HfZrNb₂N₄ (Pmm2), +2% biaxial strain in the (001) plane by PBEsol → D(E) averaged from about 0.2 eV below to about 0.2 eV above EF 0.428 states/eV per atom, energy relative to the unstrained structure 16.30 meV atom⁻¹, mean in-plane stress σ∥ (positive = tensile) 11.77 GPa
Ag₃Al₅ (P4/mmm), +2% biaxial strain in the (001) plane by PBEsol → D(E) averaged from about 0.2 eV below to about 0.2 eV above EF 0.345 states/eV per atom, energy relative to the unstrained structure 6.910 meV atom⁻¹, mean in-plane stress σ∥ (positive = tensile) 3.212 GPa
Ti₄CN₃ (C2/m), +1.2% biaxial strain in the (001) plane by PBEsol → D(E) averaged from about 0.2 eV below to about 0.2 eV above EF 0.363 states/eV per atom, energy relative to the unstrained structure 5.183 meV atom⁻¹, mean in-plane stress σ∥ (positive = tensile) 7.362 GPa
AuCu3InBi (P-6m2) by LDA → D(E) averaged from about 0.2 eV below to about 0.2 eV above EF 0.298 states/eV per atom
fluorite-type nickel disilicide by revPBE → D(E) averaged from about 0.2 eV below to about 0.2 eV above EF 0.305 states/eV per atom, mean Fermi velocity ⟨vF⟩ 6.905 10⁵ m/s
IrNiSi (F-43m) by r2SCAN → D(E) averaged from about 0.2 eV below to about 0.2 eV above EF 0.818 states/eV per atom, mean Fermi velocity ⟨vF⟩ 3.617 10⁵ m/s
MnCo2Ge (Fm-3m) by PW91 → D(E) averaged from about 0.2 eV below to about 0.2 eV above EF 0.330 states/eV per atom, mean Fermi velocity ⟨vF⟩ 4.994 10⁵ m/s, spin polarisation near the Fermi level 96.70 %, maximum site-projected spin moment 3.011 μB [experimental value: ordered moment = 3.25 μB (for Mn, XMCD)]
Ni₂Bi₃ (P3̄m1) by PBEsol → D(E) averaged from about 0.2 eV below to about 0.2 eV above EF 0.654 states/eV per atom
Sr2TiRuO6 (P4/mmm), at 2 GPa by PBE → D(E) averaged from about 0.2 eV below to about 0.2 eV above EF 0.343 states/eV per atom
Sn₂GePb (P4̄m2) by PBE → D(E) averaged from about 0.2 eV below to about 0.2 eV above EF 0.168 states/eV per atom
VNbCN (R3m), -2.4% biaxial strain in the (0001) plane, other dimensions held by WC → D(E) averaged from about 0.2 eV below to about 0.2 eV above EF 0.408 states/eV per atom, mean Fermi velocity ⟨vF⟩ 4.862 10⁵ m/s
Mn₂Co₅Ni (P4/mmm) by PBEsol (remark: doubtful) → D(E) averaged from about 0.2 eV below to about 0.2 eV above EF 1.375 states/eV per atom, spin polarisation near the Fermi level -26.26 %, maximum site-projected spin moment 1.596 μB
TiHfCN (P4/mmm), +1.6% uniaxial strain along [001] by LDA → D(E) averaged from about 0.2 eV below to about 0.2 eV above EF 0.311 states/eV per atom, mean Fermi velocity ⟨vF⟩ 6.349 10⁵ m/s
Cd₃Se₂Te (Immm) by revTPSS → D(E) averaged from about 0.2 eV below to about 0.2 eV above EF 0.170 states/eV per atom
Fe3Si (Pm-3m) by PBEsol → D(E) averaged from about 0.2 eV below to about 0.2 eV above EF 0.883 states/eV per atom, mean Fermi velocity ⟨vF⟩ 2.112 10⁵ m/s, spin polarisation near the Fermi level -50.43 %, maximum site-projected spin moment 2.031 μB [experimental value: Fe3Si (DO3, Fm-3m): ordered moment = 2.2 μB (for Fe, Fe [B] site, 8 Fe neighbours)]
NbSiC₂ (P4̄m2) by PBE → D(E) averaged from about 0.2 eV below to about 0.2 eV above EF 0.657 states/eV per atom, mean Fermi velocity ⟨vF⟩ 3.355 10⁵ m/s, intraband plasma frequency ωp (isotropic average) 4.485 eV, ab-plane unscreened plasma frequency 4.828 eV, free-carrier plasma energy in the c direction 3.706 eV, direction-averaged resistivity scaling figure of merit (ρ0λ) 10.37 10⁻¹⁶ Ω m²
Co6Pd (C2/m), -2% biaxial strain in the (100) plane by PBEsol → D(E) averaged from about 0.2 eV below to about 0.2 eV above EF 1.061 states/eV per atom, spin polarisation near the Fermi level -70.67 %, maximum site-projected spin moment 1.676 μB, mean in-plane stress σ∥ (positive = tensile) -6.631 GPa
NiAg (R3̄m) by r2SCAN → D(E) averaged from about 0.2 eV below to about 0.2 eV above EF 0.884 states/eV per atom, mean Fermi velocity ⟨vF⟩ 3.860 10⁵ m/s, spin polarisation near the Fermi level -61.59 %, maximum site-projected spin moment 0.490 μB
TiAg (Pm3̄m) by PBE → D(E) averaged from about 0.2 eV below to about 0.2 eV above EF 0.884 states/eV per atom, mean Fermi velocity ⟨vF⟩ 2.894 10⁵ m/s, spin polarisation near the Fermi level 5.49 %, maximum site-projected spin moment 0.645 μB
Ti₄Si₃Ge (P2/m) by AM05 → D(E) averaged from about 0.2 eV below to about 0.2 eV above EF 0.519 states/eV per atom
Si₄C₃Ge (P3m1) by r2SCAN+rVV10 → D(E) averaged from about 0.2 eV below to about 0.2 eV above EF 0.192 states/eV per atom
AgCuS₂ (P2₁/c), -2.4% biaxial strain in the (001) plane by PBE → D(E) averaged from about 0.2 eV below to about 0.2 eV above EF 0.398 states/eV per atom, energy relative to the unstrained structure 5.631 meV atom⁻¹, mean in-plane stress σ∥ (positive = tensile) -1.851 GPa
CuFe5Pt2 (Cmmm) by PBE → D(E) averaged from about 0.2 eV below to about 0.2 eV above EF 0.817 states/eV per atom, spin polarisation near the Fermi level -58.83 %, maximum site-projected spin moment 2.793 μB
hcp Pt (P63/mmc) by PW91 → D(E) averaged from about 0.2 eV below to about 0.2 eV above EF 1.986 states/eV per atom, mean Fermi velocity ⟨vF⟩ 3.569 10⁵ m/s
Ge₃Sn (P4̄m2), +2% biaxial strain in the (100) plane by PBEsol → D(E) averaged from about 0.2 eV below to about 0.2 eV above EF 0.089 states/eV per atom
VWMoSi₆ (Fmm2) by AM05 → D(E) averaged from about 0.2 eV below to about 0.2 eV above EF 0.334 states/eV per atom
PdAuBi₈ (C222) by r2SCAN → D(E) averaged from about 0.2 eV below to about 0.2 eV above EF 0.553 states/eV per atom
Ru₂CoPd (P4/mmm) by LDA → D(E) averaged from about 0.2 eV below to about 0.2 eV above EF 1.449 states/eV per atom, mean Fermi velocity ⟨vF⟩ 3.177 10⁵ m/s, spin polarisation near the Fermi level -4.67 %, maximum site-projected spin moment 0.916 μB
B2 NiMn (Pm3̄m), -2% biaxial strain in the (001) plane by LDA → D(E) averaged from about 0.2 eV below to about 0.2 eV above EF 0.668 states/eV per atom, mean Fermi velocity ⟨vF⟩ 3.892 10⁵ m/s, spin polarisation near the Fermi level -55.36 %, maximum site-projected spin moment 3.578 μB, mean in-plane stress σ∥ (positive = tensile) -0.044 GPa
LiRhF₆ (R3̄) by RPBE → D(E) averaged from about 0.2 eV below to about 0.2 eV above EF 0.778 states/eV per atom, spin polarisation near the Fermi level -99.98 %, maximum site-projected spin moment 0.931 μB
HfTaCSi (R3m) by revTPSS → D(E) averaged from about 0.2 eV below to about 0.2 eV above EF 0.544 states/eV per atom, mean Fermi velocity ⟨vF⟩ 4.665 10⁵ m/s
TaSe₂ (tantalum(IV) selenide), two-dimensional (2D) nanosheet by PBEsol → D(E) averaged from about 0.2 eV below to about 0.2 eV above EF 0.797 states/eV per atom